Calculated properties

| crystal | symmetry | case | theory | remark | result | experiment |
|---|---|---|---|---|---|---|
| Mg2FeGa3 | Cmcm | - | DFT-r2SCAN | - | mean atomic volume 16.3 Å³ per atom | - |
| MnAl6 | Cmcm | Pd_Mn defect, substitution level 1/6 | TPSS | doubtful: it includes the strain energy of another functional's geometry | ΔE_sub -0.40 eV | - |
| Mo2Se3Te | P2/m | sheet, 3 layers | r²SCAN+D3(BJ) | doubtful | E_vac − E_CBM 4.32 eV | - |
| TiTaZnC | R3m | - | DFT-r2SCAN | - | mean atomic volume 14.0 Å³ per atom | - |
| Cr9CoIr2 | Immm | - | DFT-PBEsol | - | net magnetization 0.14 μ_B/atom | - |
| CaMgLaAg | P4mm | (110) surface plane, 5.3 Å thick film | mBEEF | doubtful: it includes the strain energy of another functional's geometry | specific surface energy 0.68 J m⁻² | - |
| Zr | Fm-3m | (110) surface, 4.7 Å film | PBEsol+SOC | - | electron work function 3.35 eV | Zr (P63/mmc): work function 4 eV (approximate mid-value of reported values) |
| K2NbSnO6 | Fm-3m | Pb substituting for Sn, 1 in 4 | HLE17 | - | average DOS within approximately ±0.4 eV of the Fermi level 0.572 states/eV per atom | - |
| body-centered cubic tantalum | - | (001) surface plane, 11.5 Å thick film | DFT-PBEsol | - | average DOS within approximately ±0.2 eV of the Fermi level 1.056 states/eV per atom | - |
| VHf2NbC4 | C2/m | (010) surface plane, 4.7 Å thick film | HSEsol | - | calculated bandgap energy 0.00 eV | - |
| ceria (CeO2) | - | C_O defect, substitution level 1/32 | PBEsol+SOC | - | total spin moment per cell 1.998 μ_B; maximum local spin moment 0.699 μ_B; highest atom-resolved orbital moment mL in absolute value 0.148 μ_B | - |
| Ca2MnSnSe4 | P2/m | neutral Sn_Se defect (next to 3 Ca, 1 Mn and 2 Sn), 32-atom simulation cell, with respect to the elemental phases | DFT-r2SCAN | - | E_f 3.90 eV | - |
| Ni7Ag2 | P-31m | neutral Ni vacancy (next to 6 Ag and 6 Ni), 27-atom cell | DFT-r2SCAN | doubtful | total spin moment per cell 12.63 μ_B | - |
| Cs2SrMnBr6 | P-3m1 | - | SOGGA | - | maximum local spin moment 4.412 μ_B | - |
| PdTeO3 | P21/m | - | HISS+SOC | - | me* 0.59 m0 | - |
| In3N2P | P1 | - | DFT-r2SCAN | - | unit-cell edge length a 3.729 Å; unit-cell edge length b 6.137 Å; unit-cell edge length c 9.938 Å | - |
| V15Ru | Pm-3m | neutral Va_V defect (site 3 of 4), 32-atom simulation cell | r²SCAN+SOC | - | average DOS within approximately ±0.4 eV of the Fermi level 1.325 states/eV per atom | - |
| o-erbium manganite | - | - | DFT-PBEsol | - | mean atomic volume 10.6 Å³ per atom | ErMnO3 (P63cm): volume 12.32 Å³/atom (293 K, diffraction) |
| In3GaS4 | Cm | - | MACE-MPA-0+D3(BJ) (machine-learned potential) | - | B0 33 GPa | - |
| MgVI4 | R-3m | Sr_Mg defect, substitution level 1/4 | HSE06+D3(BJ) | - | calculated widest band gap in the vicinity of the Fermi level 3.695 eV; calculated electronic gap between occupied and empty levels 3.695 eV; total spin moment per cell 12 μ_B; maximum local spin moment 2.851 μ_B | - |
| Ga3AlN4 | R3m | (11-20) surface plane, 7.9 Å thick film | HSEsol+SOC | - | ionization energy 6.39 eV | - |
| Pt3PdCo2Si6 | Pmm2 | - | SOGGA | - | average DOS within approximately ±0.4 eV of the Fermi level 0.309 states/eV per atom | - |
| Ru2CoAl3 | P4/mmm | (101) surface plane, 13.9 Å thick film | DFT-r2SCAN | - | electron work function 4.13 eV | - |
| SbAsTe3 | C2/m | S_Sb defect, substitution level 1/6 | DFT (LDA) | doubtful: it includes the strain energy of another functional's geometry | ΔE_sub 1.21 eV | - |